Simulation summary

Within LDA+SOC, GaS (R3m) is found to have a theoretical min. direct gap of 1.398 eV. In the lab, GaS (P63/mmc) shows a smallest direct gap of 2.92 eV (modulated reflectance at room temperature).
cubic strontium stannate (Pm-3m) was studied in PW91, where its theoretical E_gap equals 1.0 eV. Measurements on SrSnO3 (orthorhombic perovskite, Pnma) find a band gap of 4.27 eV (indirect).
1T-SnSSe (+1.5% (0001) biaxial strain) was studied in HSE06@PBE, where its theoretical min. direct gap equals 1.571 eV.
15R-zinc sulfide (-2% (0001) biaxial strain) was studied in DFT (PBE), where its unit-cell parameter a equals 3.772 angstrom, its lattice parameter c equals 47.78 angstrom, its density equals 4.123 g/cm3, its average nearest-neighbor distance equals 2.332 angstrom, its d_min(Zn–first shell) equals 2.331 angstrom and its largest Zn–ligand distance in the first coordination shell equals 2.354 angstrom. Experiment gives unstrained ZnS (15R, R3m) a = 3.82, c = 46.8 Å (hexagonal axes). Experiment gives unstrained ZnS (wurtzite, P63mc) a density of 4.03 g/cm³.
Within r2SCAN+rVV10, Sr3ZnNb2O9 (P-3m1) is found to have an average volume per atom of 13 Å³/atom.
Within DFT (PBEsol), PbCd4SeTe4 (R3m) is found to have an average volume per atom of 35 Å³/atom.
Within DFT-LDA, SnWO5 (I4mm) is found to have an electron effective mass m* of 0.92 m_e.
ordered Hf0.2Ti0.8Se2 (P-3m1) (under uniaxial strain of +1.5% in the [1-100] direction) was studied in LDA (VWN), where its near-Fermi-level density of states (DOS, window half-width ≈ 0.4 eV) equals 0.314 states/eV per atom.